When silicon carbide (SiC) (space group Pnnm, no. 58) is calculated with r2SCAN meta-GGA, the elastic-constant Debye temperature TD is 1118 K. When SiC (3C, F-43m) is measured, the Debye temperature is 1200 K.
We ran PBEsol+SOC on CoFe2Si (space group Fm-3m, no. 225) and found that its magnetic moment per atom is 1.06 μ_B/atom. Measurements on CoFe2Si (Fm-3m) find a saturation moment per atom of 1.3 μB (polycrystal, 1.8 K, SQUID saturation magnetization).
When MnPd6Ti (space group P4/mmm, no. 123) (at 10 GPa) is calculated with PBEsol+SOC, the density of electronic states g(E) within roughly 0.2 eV on either side of the Fermi level is 0.704 states/eV per atom, the largest single-site spin moment (m_max) is 3.759 μ_B and the magnitude of the largest atomic orbital magnetic moment is 0.012 μ_B.
We ran HSE06 hybrid DFT on Cu2HgS4Si (space group I-42m, no. 121) and found that its theoretical band-gap energy is 1.67 eV.
When Cd5FeY (space group P4/mmm, no. 123) (on the lattice of YFeIn5) is calculated with MACE-MPA-0 (machine-learned potential), the bulk modulus K is 48 GPa.
We ran PET-MAD-S 1.6 (machine-learned potential) on MoNbW5 (space group Fmm2, no. 42) and found that its modulus of rigidity (Hill average) is 107.2 GPa, its Hill Young's modulus EH is 274.5 GPa, its Poisson's ratio (Hill) is 0.280, its longitudinal sound velocity vl (polycrystalline) is 4.653 km s⁻¹, its transverse sound velocity vt of the polycrystalline aggregate is 2.571 km s⁻¹ and its elastic-constant Debye temperature TD is 337.0 K.
We ran HSE06 hybrid DFT on AlLaS3 (space group R-3c, no. 167) (+3% uniaxial strain along [1-100], other dimensions held) and found that its strain energy per atom is 6.493 meV atom⁻¹ and its uniaxial stress (tension positive) is 3.516 GPa.
We ran r2SCAN+D3(BJ) on C4N5S3 (space group P-1, no. 2) (-1% uniaxial strain along [010]) and found that its a-axis lattice constant is 4.173 Å, its unit cell dimension b is 8.321 Å, its c lattice constant is 9.896 Å, its D_calc is 2.204 g/cm³, its mean nearest-neighbor separation is 1.427 Å and its min. S–1NN distance is 1.620 Å. In experiments on C4N5S3 (P-1), a = 4.446, b = 8.407, c = 9.671 Å (single crystal, 293 K, single-crystal X-ray diffraction, on the paper's own axes).
When MnNiPd4 (space group P-1, no. 2) is calculated with r2SCAN meta-GGA, the theoretical band-gap energy is 0.00 eV.
We ran TM on coloradoite (mercury telluride) and found that its atomic volume is 34.8 Å3/atom. As measured, it has a volume of 33.50 Å³/atom (diffraction).
We ran r2SCAN meta-GGA on Al2CoFeIr2Mn2 (space group P-4m2, no. 115) and found that its density of electronic states g(E) within roughly 0.2 eV on either side of the Fermi level is 0.434 states/eV per atom, its degree of spin polarisation around EF is 5.42 % and its largest single-site spin moment (m_max) is 3.463 μ_B.
We ran r2SCAN meta-GGA on BaSrCo4C4 (space group I422) and found that its ΔHf is 0.15 eV/atom.
We ran r2SCAN meta-GGA on ClSV (space group C2/m, no. 12) (remark: doubtful: the average over energy may be far from the value at the Fermi level itself, and can even change the other way) and found that its density of electronic states g(E) within roughly 0.2 eV on either side of the Fermi level is 0.543 states/eV per atom.
We ran HSE06 hybrid DFT on Co2NbGe2 (space group I4/mmm) and found that its density of electronic states g(E) within roughly 0.2 eV on either side of the Fermi level is 0.405 states/eV per atom.
When Be2Mg5S8Zn (space group C2, no. 5) is calculated with HSE06 hybrid DFT, the theoretical band-gap energy is 4.46 eV.
When chlorotrifluoromethane (CClF3) (space group Cmc2_1, no. 36) (at 4 GPa) is calculated with HSE06+D3, the atomic volume is 13.0 Å3/atom.
When C2Co6GaMg (space group Fm-3m, no. 225) (no spin) is calculated with WC, the density of electronic states g(E) within roughly 0.2 eV on either side of the Fermi level is 0.817 states/eV per atom.
When Al3B2NP4 (space group R3m, no. 160) is calculated with r2SCAN meta-GGA, the theoretical band-gap energy is 0.42 eV.
When Co3Fe3Ni (space group I4mm, no. 107) (+1.2% biaxial strain in the (110) plane) is calculated with SevenNet-l3i5 (machine-learned potential) (remark: doubtful: it relaxed to a cell whose proportions differ from the given one's by over 8%), the strain energy per atom is 3.396 meV atom⁻¹ and the average in-plane normal stress (+ tensile, − compressive) is 3.871 GPa.
We ran r2SCAN meta-GGA on Co2Pt7 (space group P-31m, no. 162) and found that its ΔHf is -0.11 eV/atom.
We ran DD-r2SCANH on InAs7O12 (space group P1) and found that its theoretical band-gap energy is 4.10 eV.
When BiCl6In (space group R-3, no. 148) is calculated with BEEF-vdW, the second-order elastic constant C33 is 44.54 GPa, the second-order elastic constant C44 is 19.91 GPa, the Poisson's ratio (Hill) is 0.246, the longitudinal sound velocity vl (polycrystalline) is 3.300 km s⁻¹, the transverse sound velocity vt of the polycrystalline aggregate is 1.916 km s⁻¹ and the elastic-constant Debye temperature TD is 206.7 K.
When As3FeLa2Rh4 (space group P-4m2, no. 115) is calculated with HSE03, the theoretical band-gap energy is 0.00 eV.
We ran DFT (PBEsol) on CoFe2Ni (space group P4/mmm, no. 123) (-4.5% biaxial strain in the (110) plane, other dimensions held) and found that its mean nearest-neighbor separation is 2.318 Å, its min. Fe–1NN distance is 2.318 Å and its first-shell Fe bond distance (max.) is 2.811 Å.
We ran DFT (PBEsol) on NiAu3In (space group I4mm) (at 10 GPa) and found that its theoretical band-gap energy is 0.00 eV.
When BIr3Pb (space group R-3m, no. 166) is calculated with DFT (PBEsol), the atomic volume is 14.6 Å3/atom.
We ran r2SCAN meta-GGA on LiMgLa2Ru2Si4 (space group C222) (+1.5% biaxial strain in the (001) plane) and found that its atomic volume is 18.8 Å3/atom.
We ran DFT-LDA on BLuPRu2 (space group Cmcm, no. 63) and found that its atomic volume is 14.2 Å3/atom.
When AsB2P (space group R3m, no. 160) (-1.2% biaxial strain in the (10-10) plane) is calculated with GFN1-xTB (tight binding), the harmonic mean of the directional hole effective masses is 0.224 m_e, the strain energy per atom is 4.449 meV atom⁻¹ and the average in-plane normal stress (+ tensile, − compressive) is -4.847 GPa.
When Cd2MgO6W (space group P2_1/c, no. 14) is calculated with TPSS, the absorption edge at α = 10 μm⁻¹ is 3.108 eV, the spectral reflectance at 589 nm is 20.74 %, the refractive index n (λ = 589 nm) is 2.672, the optical extinction coefficient at a wavelength of 589 nm is 0.000, the refractive index n (λ = 193 nm) is 1.584 and the optical extinction coefficient at a wavelength of 193 nm is 0.853.
We ran MACE-MPA-0 (machine-learned potential) on Al6GaP7 (space group R3m, no. 160) and found that its second-order elastic constant C44 is 38.05 GPa, its Poisson's ratio (Hill) is 0.297, its empirically estimated Vickers hardness is 6.602 GPa, its longitudinal sound velocity vl (polycrystalline) is 7.687 km s⁻¹, its transverse sound velocity vt of the polycrystalline aggregate is 4.127 km s⁻¹ and its elastic-constant Debye temperature TD is 499.5 K.
When BeGe2HgP4 (space group I-4, no. 82) is calculated with PET-OMAD-S (machine-learned potential), the modulus of rigidity (Hill average) is 44.47 GPa, the Hill Young's modulus EH is 112.8 GPa, the second-order elastic constant C11 is 121.5 GPa, the second-order elastic constant C12 is 61.50 GPa, the second-order elastic constant C13 is 60.22 GPa and the second-order elastic constant C33 is 122.7 GPa.